Simulation summary

[HSE] CdZnSeTe (Cc): calculated smallest direct gap = 1.688 eV
[GGA-PBEsol] Zn3Cd3SeTe5 (P3m1, no. 156), under uniaxial strain of +3% in the [0001] direction, other dimensions fixed: energy relative to the unstrained cell = 7.256 meV/atom, uniaxial stress, positive in tension = 2.530 GPa
[HSE12s] CuMo (Pmma, no. 51), at the lattice parameters of MoPt: density of states within about 0.2 eV of the Fermi level = 0.580 states/eV per atom, mean Fermi velocity = 4.763 10⁵ m/s
[r²SCAN] SrMg2O3 (P-3m1, no. 164): energy of formation = -2.82 eV per atom
[optB88-vdW] AgGeSb (F-43m, no. 216): volume = 24.9 Å³ per atom
[RPA@r²SCAN] InAl2As2P (P3m1): energy of formation = -0.54 eV per atom
[r²SCAN+D3(BJ)] TiSTe (P-6m2, no. 187), under 1.5 GPa: change in volume = -3.842 %
[r²SCAN+D3(BJ)] Mo3SSe4Te (Cm, no. 8): lowest optical phonon at the zone centre (negative if imaginary) = 87.69 cm⁻¹
[rev-vdW-DF2] Y3PdAg2 (P4/mmm), at 0.5 GPa: density of states within about 0.2 eV of the Fermi level = 0.728 states/eV per atom
[HISS] NiCu4 (C2/m): calculated band gap = 0.00 eV [lab value: Cu0.8Ni0.2 (alloy): band gap 0 eV (metallic, no gap)]
[r²SCAN] Rh2RuCuSc8 (I4/mmm, no. 139): energy of formation = -0.50 eV per atom
[r²SCAN+D3(BJ)] KRbRuO2Cl4 (I-4m2): calculated smallest direct gap = 1.741 eV
[HSE] GeSb2Se4 (R-3m, no. 166), under 0.5 GPa: calculated smallest direct gap = 0.342 eV
[GGA-PBEsol] RhIrMo2 (P4/mmm, no. 123), +0.8% equibiaxial strain in (001): lowest optical phonon at the zone centre (negative if imaginary) = 122.1 cm⁻¹
[GGA-PBEsol] MgRh3In2 (P-3m1): resistivity times mean free path, ρλ (in the basal plane) = 18.95 10⁻¹⁶ Ω m², resistivity times mean free path, ρλ (along c) = 32.16 10⁻¹⁶ Ω m², Poisson's ratio (Hill average) = 0.292, longitudinal speed of sound in a polycrystal = 5.192 km/s, transverse speed of sound in a polycrystal = 2.816 km/s, elastic Debye temperature = 373.8 K
[WC] SnZnN2 (R-3m, no. 166): calculated smallest direct gap = 0.749 eV
[r²SCAN] SnPb5S4Se2 (P-3m1, no. 164): energy of formation = -0.64 eV per atom
[HSE] In2Te (R-3m, no. 166), under 4 GPa: density of states within about 0.2 eV of the Fermi level = 0.337 states/eV per atom
[PET-OMAD-S (machine-learned potential)] Cu3Ag2KP2 (R-3m, no. 166) (remark: without LO-TO splitting): top optical phonon = 393 cm⁻¹
[r²SCAN] LiNaRbP (R3m, no. 160): volume = 28.5 Å³ per atom
[SevenNet-0 (machine-learned potential)] CuGePTe (R3m, no. 160): bulk modulus = 59 GPa
[HSE] LaBaCl5 (C2/c, no. 15): calculated smallest direct gap = 5.684 eV
[GGA-PBEsol] AgRhMg4 (P4/mmm, no. 123): energy of formation = -0.27 eV per atom
[r²SCAN] zircon-type VYO4: lowest optical phonon at the zone centre (negative if imaginary) = 92.91 cm⁻¹, mean lattice thermal conductivity at 300 K = 9.340 W/(m K), lattice thermal conductivity across the c axis at 300 K = 8.220 W/(m K), lattice thermal conductivity along the c axis at 300 K = 11.58 W/(m K), mean lattice thermal conductivity at 300 K with a single isotope of each element = 9.351 W/(m K) [lab value: thermal conductivity 9.6 W/(m K) (zircon, single crystal, along a, 300 K, undoped), thermal conductivity 8.9 W/(m K) (in the basal plane, 295 K, quasi-one-dimensional flash method), thermal conductivity 9.5 W/(m K) (single crystal, along c, undoped, approximate literature average)]
[r²SCAN] InAuNi2 (P4/mmm, no. 123): volume = 14.4 Å³ per atom
[SCAN+rVV10] AlGaSe3 (Cc, no. 9) (remark: doubtful): hole mass (harmonic mean over directions) = 0.640 m_e
[HSE] AuNi7 (Fm-3m, no. 225) (remark: doubtful: the cells may be in different spin or electronic states, so their differences needn't come from the stated change): energy of formation = -0.10 eV per atom
[r²SCAN+D3(BJ)] IF3 (Cmc21, no. 36), under 1 GPa (remark: without LO-TO splitting): top optical phonon = 609 cm⁻¹
[r²SCAN] Zn3CdMgS5 (R3m, no. 160), +2% equibiaxial strain in (0001): calculated band gap = 2.28 eV
[HSEsol] AlIn2Sc3 (P4/mmm, no. 123): volume = 20.7 Å³ per atom
[HSE] CdTe (P42/mnm, no. 136): calculated band gap = 1.63 eV [lab value: CdTe (phase not stated): band gap 1.5 eV (rounded value)]
[HSE] Sc2GeTe (P63/mmc, no. 194), ε_[11-20] = +1.2%, uniaxial: calculated band gap = 0.00 eV